{"compound": "ordered Hg0.5Zn0.5", "space_group": "R-3m", "method": "GGA-PBE", "volume per atom [Å³ per atom]": 21.3}
{"compound": "CdZnSe2", "space_group": "P63mc", "system": "+3% biaxial strain in the (0001) plane", "method": "LDA+U", "orientationally averaged effective hole mass (harmonic average) [m₀]": 0.171}
{"compound": "B20 ruthenium monosilicide", "method": "LDA", "volume per atom [Å³ per atom]": 12.8}
{"compound": "MgSc", "space_group": "Pm-3m", "method": "LDA", "remark": "without LO-TO splitting", "highest Γ-point phonon frequency [1/cm]": 272}
{"compound": "Zr3S5Se", "system": "sheet", "method": "optB88-vdW", "remark": "doubtful", "CBM depth below vacuum [eV]": 5.40}
{"compound": "Y2InGaO6", "space_group": "P-6m2", "system": "-2% biaxial strain in the (0001) plane", "method": "GGA-PBEsol", "orientationally averaged effective hole mass (harmonic average) [m₀]": 1.262, "strain-induced change in total energy [meV per atom]": 8.268, "average in-plane stress (tensile positive) [GPa]": -5.044}
{"compound": "Zn2Ga3AlO8", "space_group": "R-3m", "method": "GLLB-SC", "calculated smallest direct gap [eV]": 5.169}
{"compound": "In4PAs2Sb", "space_group": "Pmm2", "method": "PBE+D3", "remark": "doubtful: it includes the strain energy of another functional's geometry", "formation energy from the elements [eV atom⁻¹]": -0.17}
{"compound": "Ge2PBr", "system": "two-dimensional (2D) nanosheet, -2.4% uniaxial strain along a shortest lattice vector", "method": "LDA", "remark": "doubtful", "orientationally averaged effective hole mass (harmonic average) [m₀]": 0.561}
{"compound": "WMoTe4", "space_group": "P-6m2", "system": "+1.2% shear strain between [1-100] and [0001]", "method": "HSE06@PBE", "calculated smallest direct gap [eV]": 1.467}
{"compound": "YSc4GaN6", "space_group": "Cm", "method": "r2SCAN+rVV10", "volume per atom [Å³ per atom]": 11.7}
{"compound": "B6AsSb5", "space_group": "P3m1", "method": "HSE06@PBE", "calculated smallest direct gap [eV]": 1.493}
{"compound": "Ga2AlPAs2", "space_group": "P3m1", "method": "GGA-PBE", "remark": "doubtful", "ε∞ (isotropic average)": 11.53}
{"compound": "Cd2SeTe", "space_group": "P3m1", "system": "+2.4% biaxial strain in the (0001) plane", "method": "GGA-PBE", "volume per atom [Å³ per atom]": 34.0}
{"compound": "HfTiO4", "space_group": "P2/c", "method": "GGA-PBE", "minimum distance from Hf to its nearest neighbors [Å]": 2.038, "d_max from Hf to its first coordination shell [Å]": 2.218}
{"compound": "Fe", "space_group": "I4/mmm", "system": "-2.4% biaxial strain in the (110) plane", "method": "GGA-PBE", "εzz (z normal to the (110) plane) [%]": 2.540}
{"compound": "cobalt monogermanide", "space_group": "F-43m", "method": "LAK", "electronic density of states near the Fermi level (within about 0.2 eV) [states/eV per atom]": 0.545, "average vF [10⁵ m/s]": 5.431}
{"compound": "TiTeO4", "space_group": "Cmmm", "method": "MACE-MPA-0 (machine-learned potential)", "G_Hill [GPa]": 60.48, "aggregate Young's modulus Y (VRH) [GPa]": 161.8, "Hill-averaged Poisson ratio": 0.338, "longitudinal wave speed cL in a polycrystal [km s⁻¹]": 6.844, "polycrystalline shear wave velocity [km s⁻¹]": 3.386, "elastic Debye temperature θD [K]": 486.8}
{"compound": "A15 Mo3Ga", "space_group": "Pm-3n", "system": "+1.5% biaxial strain in the (001) plane", "method": "MACE-MPA-0 (machine-learned potential)", "volume per atom [Å³ per atom]": 15.6, "experimental value": "unstrained Mo3Ga (Pm-3n): volume = 15.05 Å³/atom (2 K, diffraction)"}
{"compound": "SnSi11", "space_group": "P3m1", "method": "GGA-PBE", "remark": "doubtful: it includes the strain energy of another functional's geometry", "formation energy from the elements [eV atom⁻¹]": 0.08}
{"compound": "Er2Ni3Ga5", "space_group": "Ibam", "method": "GGA-PBE", "formation energy from the elements [eV atom⁻¹]": -0.60}
{"compound": "rubidium fluoride", "space_group": "Fm-3m", "system": "+2% uniaxial strain along [110]", "method": "HSE", "calculated Eg [eV]": 8.02, "experimental value": "unstrained RbF (Fm-3m): band gap = 10.4 eV"}
{"compound": "Fe2Tl2F7", "space_group": "Imma", "method": "PBE+U", "largest atomic spin magnetic moment [μ_B]": 4.410}
{"compound": "potassium iodide", "system": "two-dimensional (2D) nanosheet", "method": "r²SCAN", "ionisation energy [eV]": 6.04}